crystal & symmetry & measured & method & remark & formation energy [eV per atom] \\
\hline
orthorhombic TiCu & Cmcm, #63 & TiCu (P4/nmm): formation enthalpy -22.2 kJ/mol (powder, calorimetry) & PBE & doubtful: it includes the strain energy of another functional's geometry & -0.02 \\
ScGa2AlO6 & Cm & - & PBEsol & - & -2.62 \\
cubic TiZrBa2O6 & Fm-3m, #225 & - & BLYP & - & -3.52 \\
tetragonal AlTaO4 (aluminum tantalate) & P-4m2, #115 & - & PBEsol & - & -2.84 \\
MgHgH3F & Amm2 & - & PBEsol & - & -0.55 \\
tetragonal Pb2ZrTiO6 (PZT 50/50) & I4/m, #87 & - & PBE & doubtful: it includes the strain energy of another functional's geometry & -2.40 \\
orthorhombic TiSnBa2O6 & Amm2, #38 & - & SevenNet-0 (machine-learned potential) & - & -2.69 \\
monoclinic CuAsBr4 & C2/m, #12 & - & vdW-DF-cx & - & -0.64 \\
orthorhombic ZnSn2F6 & Immm, #71 & - & rev-vdW-DF2 & - & -2.30 \\
tetragonal SnMg2PI3 & P4/mmm, #123 & - & LDA & - & -0.74 \\
orthorhombic Ni4HoSi2 & Pnnm, #58 & - & PBE & - & -0.62 \\
Na2AlBZrO6 & R3m & - & r2SCAN & doubtful: it includes the strain energy of another functional's geometry & -2.75 \\
orthorhombic LaTaO4 (lanthanum tantalate) & Pmn2_1, #31 & - & PBEsol & doubtful & -3.08 \\
tetragonal ordered SnS0.6Te0.4 & I4/mmm, #139 & - & SevenNet-0 (machine-learned potential) & - & -0.35 \\
PbTiO2S & P4/mmm & - & PBEsol & - & -1.89 \\
cubic SnRbCsI6 & F-43m, #216 & - & optB88-vdW & - & -1.44 \\
rhombohedral Ni12Cr5Tm2 & R-3m, #166 & - & PBE & - & -0.13 \\
orthorhombic Ti3Pb2BaO9 & Cmmm, #65 & - & PBE & - & -2.55 \\
monoclinic Sc5ZrN6 & C2/m, #12 & - & PET-OMat-S (machine-learned potential) & - & -1.98 \\
tetragonal ordered Hf0.75Zr0.25Se2 & P-42m, #111 & - & r2SCAN & - & -1.23 \\
rhombohedral Ga2Sc2YN5 & R-3m, #166 & - & PBEsol & - & -1.22 \\
orthorhombic NiCo2Si6 & Cmmm, #65 & - & PET-OMat-S (machine-learned potential) & - & -0.44 \\
Al2B3Sb5 & R3m & - & r2SCAN & - & 0.27 \\
monoclinic SiGe2P4 & P2_1/m, #11 & - & LDA & - & 0.23 \\
tetragonal ordered Sr0.5Ca0.5Br2 & P4/nmm, #129 & - & r2SCAN+D3(BJ) & - & -2.32 \\
monoclinic Ge2Sb2Te5 (GST) & Cm, #8 & Ge2Sb2Te5 (layered tetradymite-like, P-3m1): formation enthalpy -96.16 kJ/mol, or -0.1107 eV/atom (298 K, silver-saturated, extrapolated from 455-505 K, EMF of galvanic cells) & PET-OMat-S (machine-learned potential) & - & -0.08 \\
tetragonal AlCo2Gd2As & P4mm, #99 & - & PET-OMat-S (machine-learned potential) & - & -0.61 \\
rhombohedral TaAgP2 & R-3m, #166 & - & PBEsol & - & -0.16 \\
trigonal Mg2K2PSb & P3m1, #156 & - & PET-MAD-S 1.6 (machine-learned potential) & - & -0.53 \\
orthorhombic Ru2Pb2N3F3 & Fmm2, #42 & - & AM05 & doubtful: it includes the strain energy of another functional's geometry & -0.46 \\
monoclinic Pd3TiSi3Ge & Pm, #6 & - & vdW-DF-cx & - & -0.45 \\
orthorhombic LuNbO4 (lutetium niobate) & Pmc2_1, #26 & - & PBE & - & -3.02 \\